First-principles data

formula	space group	case	functional	remark	result	measured
B2NP	No. 156	-	PBEsol	without LO-TO splitting	highest-frequency Γ mode without LO–TO splitting 976 cm⁻¹	-
RbHgScF6	No. 149	uniaxial strain ∥ [11-20]: -1.2%	PBEsol	-	V/N 19.2 Å^3/atom	-
Ga2Al2B3As7	No. 119	-	r2SCAN0+SOC	-	computed minimum direct energy gap 2.058 eV	-
VIr	No. 221	-	HSEsol	-	V/N 13.8 Å^3/atom	VIr (P4/mmm): volume = 13.79 Å³/atom (diffraction)